| Formula | Space group | System | experiment | Functional | Remark | Result |
|---|---|---|---|---|---|---|
| stannite-type Cu$_{2}$CdGeTe$_{4}$ | - | at 2 GPa | Cu2CdGeTe4 (tetragonal, I-42m) at ambient pressure: a = 6.14 Å (XRD), density = 6.05 g/cm³ | r2SCAN | - | lattice parameter along the a axis 6.112 Å; unit cell dimension c 11.84 Å; ρ$_{calc}$ 6.175 g/cm^3; mean nearest-neighbour distance 2.582 Å; shortest bond length from Cd to its first coordination sphere 2.805 Å; distance from cadmium to the furthest atom in its first coordination sphere 2.805 Å |
| tetragonal Ti$_{2}$Pt$_{2}$GeSi | P$\bar{4}$m2 | - | - | r2SCAN | - | lattice parameter along the a axis 4.177 Å; unit cell dimension c 5.915 Å; ρ$_{calc}$ 9.440 g/cm^3; mean nearest-neighbour distance 2.551 Å; shortest bond length from Ge to its first coordination sphere 2.583 Å; distance from germanium to the furthest atom in its first coordination sphere 2.583 Å |
| CuBS2 | I-42d | +2% biaxial strain in the (110) plane | unstrained CuBS2 (I-42d): a = 5.044, c = 8.947 Å (powder X-ray diffraction) | r2SCAN | - | lattice parameter along the a axis 5.012 Å; unit cell dimension c 9.223 Å; ρ$_{calc}$ 3.972 g/cm^3; mean nearest-neighbour distance 2.034 Å; shortest bond length from B to its first coordination sphere 1.958 Å; distance from boron to the furthest atom in its first coordination sphere 1.978 Å |
| orthorhombic Sr$_{3}$PbO$_{4}$ | Amm2 | - | - | r2SCAN | - | lattice parameter along the a axis 5.140 Å; lattice parameter b 7.407 Å; unit cell dimension c 7.315 Å; ρ$_{calc}$ 6.369 g/cm^3; mean nearest-neighbour distance 2.459 Å; shortest bond length from Pb to its first coordination sphere 2.274 Å |
| rhombohedral CsGeH$_{3}$ | R3m | - | - | PBEsol | - | lattice parameter along the a axis 6.389 Å; unit cell dimension c 7.746 Å; ρ$_{calc}$ 3.793 g/cm^3; mean nearest-neighbour distance 1.932 Å |
| orthorhombic TbSBr | Pmmn | - | TbSBr (monoclinic, P21/c): density = 5.79 g/cm³ (X-ray density) | rVV10 | not the ground state | lattice parameter along the a axis 4.129 Å; lattice parameter b 5.412 Å; unit cell dimension c 7.918 Å; ρ$_{calc}$ 5.085 g/cm^3; mean nearest-neighbour distance 2.781 Å |
| orthorhombic Nb$_{5}$Pd | Cmmm | +1% biaxial strain in the (010) plane | - | r2SCAN | - | lattice parameter along the a axis 4.706 Å; lattice parameter b 13.38 Å; unit cell dimension c 3.354 Å; ρ$_{calc}$ 8.983 g/cm^3; mean nearest-neighbour distance 2.780 Å; shortest bond length from Nb to its first coordination sphere 2.754 Å |
| Al4Pb | I4/m | - | - | r2SCAN | - | lattice parameter along the a axis 6.790 Å; unit cell dimension c 4.249 Å; ρ$_{calc}$ 5.342 g/cm^3; mean nearest-neighbour distance 2.843 Å |
| monoclinic AgHg$_{2}$GaSe$_{3}$S | Cm | - | - | r2SCAN | - | lattice parameter along the a axis 8.527 Å; lattice parameter b 8.524 Å; unit cell dimension c 7.136 Å; ρ$_{calc}$ 6.708 g/cm^3; mean nearest-neighbour distance 2.446 Å; angle between the a and c axes of the conventional cell 126.0 degrees |
| CuPt-type Ga$_{2}$AsSb | - | - | - | r2SCAN | - | lattice parameter along the a axis 4.177 Å; unit cell dimension c 20.48 Å; ρ$_{calc}$ 5.410 g/cm^3; mean nearest-neighbour distance 2.508 Å |
| tetragonal MgCdPb$_{2}$P$_{4}$ | I$\bar{4}$ | - | - | r2SCAN | - | lattice parameter along the a axis 5.992 Å; unit cell dimension c 11.92 Å; ρ$_{calc}$ 5.235 g/cm^3; mean nearest-neighbour distance 2.568 Å |
| trigonal MgZn$_{7}$O$_{8}$ | P3m1 | +1.5% biaxial strain in the (0001) plane | - | r2SCAN | - | lattice parameter along the a axis 6.575 Å; unit cell dimension c 5.116 Å; ρ$_{calc}$ 5.288 g/cm^3; mean nearest-neighbour distance 1.980 Å; shortest bond length from O to its first coordination sphere 1.974 Å; distance from oxygen to the furthest atom in its first coordination sphere 1.993 Å |